First-principles data

LDA gives Tl₂TiF₆ [P3̄m1] a volume per atom of 14.8 Å^3/atom.
SevenNet-0 (machine-learned potential) predicts that Fe₂CoCu [Pmmm] (remark: doubtful: it relaxed to a cell whose proportions differ from the given one's by over 8%) has a volume per atom of 11.8 Å^3/atom.
SevenNet-l3i5 (machine-learned potential) gives MgCdZn₂O₄ [Pm] a volume per atom of 13.4 Å^3/atom.
LDA predicts that SrCaGaTaO₆ [I4̄] has a volume per atom of 11.6 Å^3/atom.
Measurements on CdSb (Pbca) find a volume of 28.46 Å³/atom (diffraction). MACE-MPA-0+D3(BJ) (machine-learned potential) predicts that cadmium antimonide (CdSb) [Pbca] has a volume per atom of 28.8 Å^3/atom.
rev-vdW-DF2 gives CrPt₃Se₈ [P2/m] a volume per atom of 20.5 Å^3/atom.
PBE predicts that NiAu [P4/mmm] has a volume per atom of 14.4 Å^3/atom.
As measured, Au (Fm-3m) has a volume of 16.96 Å³/atom (diffraction). MS2 predicts that gold (Au) has a volume per atom of 17.2 Å^3/atom.
In the lab, GaP (F-43m) shows a volume of 20.24 Å³/atom (diffraction). PBE gives gallium(III) phosphide (GaP) [R3̄m] a volume per atom of 21.0 Å^3/atom.
PET-OMat-S+D3(BJ) (machine-learned potential) predicts that Cs₂Ge₂I₂ClBr₃ [P1] has a volume per atom of 37.5 Å^3/atom.
PBEsol predicts that AlIn₂GaAs₂P₂ [Cmm2] has a volume per atom of 24.0 Å^3/atom.
Measurements on Si (Fd-3m) find a volume of 20.02 Å³/atom (298 K, diffraction). SCAN gives silicon (Si) a volume per atom of 20.0 Å^3/atom.